Sc4AgZn (P4/mmm) by BLYP (remark: doubtful: it includes the strain energy of another functional's geometry) → formation energy -0.19 eV per atom
Sc₄CBiPb (Cmcm) by HSE06 → formation energy -0.82 eV per atom
Ag₂Au₂Mg₃ (R-3m) by r²SCAN → formation energy -0.38 eV per atom
Cu₃Pd (P6₃/mmc) by MACE-MPA-0 (machine-learned potential) → formation energy -0.10 eV per atom
Ca2SnO4 (Pbam) by optB88-vdW (remark: doubtful: it includes the strain energy of another functional's geometry) → formation energy -2.78 eV per atom
V₂Ca₂O₇ (C2/m) by PBEsol → formation energy -2.84 eV per atom [experiment: V2Ca2O7 (P-1): formation enthalpy = -3083 kJ/mol (298 K, Kubaschewski's thermochemical tables)]
W₃Ta₅ (Im-3m) by r²SCAN+D3(BJ)-ATM+SOC → formation energy -0.06 eV per atom
Rh₃NiMo₄Ti₈ (Pm-3m) by PBEsol → formation energy -0.47 eV per atom
IrPt3Si4 (Pm) by r²SCAN → formation energy -0.74 eV per atom
TaNb4V2N7 (P-6m2) by AM05 → formation energy -1.22 eV per atom
Sn₈Au₂NiCo (I4/mmm) by MACE-MPA-0 (machine-learned potential) → formation energy -0.12 eV per atom
Al₄PAsSb₂ (Cm) by HSE06 → formation energy -0.44 eV per atom
Mo₃As (Pm-3n) by SG4 → formation energy -0.09 eV per atom
ordered Ta₀.₂₅Nb₀.₇₅Ir₂ (P1) by PBEsol → formation energy -0.55 eV per atom
Sr₂Cs₂PAs (P4mm) by optB86b-vdW (remark: doubtful: it includes the strain energy of another functional's geometry) → formation energy -0.85 eV per atom
Al₂Pt₂Ba (P4/nmm) by r²SCAN+SOC → formation energy -0.94 eV per atom